With DFT-LDA, we obtain for TiAg2Cl6 (space group R-3, rhombohedral) a calculated band-gap energy of 1.34 eV.

Calculations on Pb2ZnMg3S4Se2 (space group P1, triclinic) with GW (G₀W₀@r²SCAN) yield a calculated band-gap energy of 2.75 eV.

Calculations on C5H13Cl3N2Zn (space group P21, monoclinic) (pressurized to 6 GPa) with DD-PBE0 yield a calculated band-gap energy of 8.61 eV.

With WC, we obtain for Ga2ZnTa (space group P4/mmm, tetragonal) a calculated band-gap energy of 0.00 eV.

As measured, Li3N (hexagonal alpha-Li3N, P6/mmm) has a band gap of 2.18 eV (single crystal, optical measurement). Calculations on Li3N (space group Cmcm, orthorhombic) with HSE06 hybrid DFT yield a calculated band-gap energy of 2.31 eV.

Calculations on Li2SiSe3 (space group Cc, monoclinic) with HSE06 hybrid DFT yield a calculated band-gap energy of 3.60 eV.

Calculations on Ag2SiO3 (space group P212121, orthorhombic) (+1.5% isotropic strain within the (001) plane) with HSE06 hybrid DFT yield a calculated band-gap energy of 2.09 eV.

In the lab, Sr2IrO4 (I41/acd) shows a band gap of 0.62 eV (approximate value). Calculations on Sr2IrO4 (space group P4/mmm) with HSE06 hybrid DFT yield a calculated band-gap energy of 2.16 eV.

With DFT (PBEsol), we obtain for AgVO3 (space group R-3) a calculated band-gap energy of 1.30 eV.

Calculations on Au2Li2SeS (space group C2/m, monoclinic) (+0.5% isotropic strain within the (010) plane) with mBJ yield a calculated band-gap energy of 1.83 eV.

With HSE06 hybrid DFT, we obtain for InRbP (space group C2/m, monoclinic) a calculated band-gap energy of 1.12 eV.

When unstrained AgGaS2 (chalcopyrite, I-42d) is measured, the band gap is 2.68 eV. Calculations on chalcopyrite AgGaS2 (space group I-42d) (-0.8% biaxial strain in the (110) plane) with RS-DDH yield a calculated band-gap energy of 2.21 eV.

Calculations on C13H16Ru (space group P-1, triclinic) (pressurized to 2 GPa) with HSE06+D3(BJ) yield a calculated band-gap energy of 4.27 eV.

With MS-B86bl, we obtain for PdV5TiTa (space group Immm, orthorhombic) a calculated band-gap energy of 0.00 eV.

With r2SCAN meta-GGA, we obtain for C12H14N4O2 (space group P21/c) (at 3 GPa) a calculated band-gap energy of 3.30 eV.

With r2SCAN meta-GGA, we obtain for CaGeTe2 (space group Fd-3m) a calculated band-gap energy of 2.02 eV.

With DFT-LDA, we obtain for In4B2As5Sb (space group P3m1, trigonal) a calculated band-gap energy of 0.00 eV.

With HSE12s, we obtain for Ge4SeTe3 (space group Pm) (+1.6% uniaxial strain along [100], other dimensions held) a calculated band-gap energy of 0.47 eV.

Calculations on MnHf4 (space group I4/m, tetragonal) (constrained to the Ta4Mn lattice) with DFT (PBEsol) yield a calculated band-gap energy of 0.00 eV.

Calculations on Ni6CrAs (space group P4/mmm, tetragonal) with r2SCAN meta-GGA yield a calculated band-gap energy of 0.00 eV.

Calculations on GaInCdGeN4 (space group I-4, tetragonal) (uniaxially strained by -1% along [100]) with MS0 yield a calculated band-gap energy of 0.78 eV.

With DFT (PBEsol), we obtain for NiCoRhV (space group Pmmm, orthorhombic) (constrained to the VRhCoPt lattice) (remark: doubtful) a calculated band-gap energy of 0.00 eV.

With HLE16, we obtain for Sc2GeS4 (space group C2/m, monoclinic) a calculated band-gap energy of 0.90 eV.

With HSE06 hybrid DFT, we obtain for Rh6VNb (space group P-6m2, hexagonal) a calculated band-gap energy of 0.00 eV.

With r²SCAN+rVV10, we obtain for Te7O6F30 (space group R-3, rhombohedral) a calculated band-gap energy of 3.55 eV.

Calculations on Ga2Ru3Ti5 (space group P3m1, trigonal) with HSE06 hybrid DFT yield a calculated band-gap energy of 0.00 eV.

Calculations on La2RhCuB2N2 (space group P-4m2) with HSE12 yield a calculated band-gap energy of 0.00 eV.

As measured, unstrained Cu2SiS3 (Cc) has a band gap of 2.56 eV (powder). Calculations on monoclinic Cu2SiS3 (space group Cc, monoclinic) (applied [100]–[010] shear of +3.6%) with DD-RSH-CAM yield a calculated band-gap energy of 3.01 eV.

With HSE06 hybrid DFT, we obtain for Pb2Cd2SeTe3 (space group Amm2, orthorhombic) a calculated band-gap energy of 0.93 eV.

With r2SCAN meta-GGA, we obtain for AlFe2Ge (space group Fmm2, orthorhombic) (NSP calculation) a calculated band-gap energy of 0.00 eV.

With DFT (PBEsol), we obtain for Cd5Cu4Mn (space group P4/mmm, tetragonal) a calculated band-gap energy of 0.00 eV.

With HSE06+D3, we obtain for SnHf4S3Se7 (space group P3m1, trigonal) (+1.6% axial strain along [1-100] at fixed cross-section) a calculated band-gap energy of 0.98 eV.